Computed values

BaSrAlTaO$_6$ (F$\bar{4}$3m, cubic) by LMBJ (remark: doubtful) => hole conductivity effective mass (directional harmonic mean) 1.348 m0
chalcopyrite-type ZnGeP$_2$, (110) in-plane biaxial strain of +1% by HSEsol+SOC (remark: without LO-TO splitting) => highest optical phonon frequency at Γ 403 1/cm; vs measured: unstrained ZnGeP2 (I-42d): highest zone-centre phonon = 399 cm⁻¹ (optical phonon spectroscopy)